When Nb₇HfMgC₆As₄ (Pm, #6) is calculated with r2SCAN, the calculated E_gap is 0.00 eV. We ran r2SCAN on Zr3AlN (Pm-3m) and found that its calculated E_gap is 0.00 eV. We ran HSE06 with spin-orbit coupling on BiNaS₂ (C2/c, #15) and found that its calculated E_gap is 0.63 eV. Experimentally, BiNaS2 (alloy, Fm-3m) has a band gap of 1.4 eV (nanostructure, optical absorption). We ran r2SCAN+U on MoWO₆ (P2/m, #10) and found that its calculated E_gap is 1.93 eV. We ran r2SCAN on Cs8Ta5V3N16 (P-43m) and found that its calculated E_gap is 1.55 eV. We ran HSE06 on Be₅Sb₂Te₄ (I-4m2, #119) and found that its calculated E_gap is 0.90 eV. We ran HSEsol on HgMg₃Te₄ (P-43m, #215) and found that its calculated E_gap is 1.97 eV. We ran HSE06 on Ge₂Ta₂O₉ (C2/c, #15) and found that its calculated E_gap is 4.35 eV. We ran HSE06 on LaAlC₃N₆ (R3c, #161) and found that its calculated E_gap is 4.69 eV. When RbLaTa2O7 (P4/mmm) is calculated with r2SCANh, the calculated E_gap is 3.68 eV. As measured, RbLaTa2O7 (P4/mmm) has a band gap of 3.88 eV (powder, diffuse reflectance). When Hf₁₅PdZn₁₆O₄₈ (R3, #146) is calculated with HSE06, the calculated E_gap is 3.79 eV. We ran r2SCAN on Y2Cr2C3 (C2/m) and found that its calculated E_gap is 0.00 eV. When Th₂CsAs₃ (P6₃/mmc, #194) is calculated with r2SCAN+rVV10, the calculated E_gap is 0.99 eV. When HfMgGd₂O₆ (P2₁/m, #11) is calculated with HSE06, the calculated E_gap is 6.07 eV. We ran HSE06 on Ga₉Na₇S₁₆ (P1, #1) and found that its calculated E_gap is 3.03 eV. When AlCsTe₂ (C2/c, #15) is calculated with HSE06, the calculated E_gap is 2.78 eV.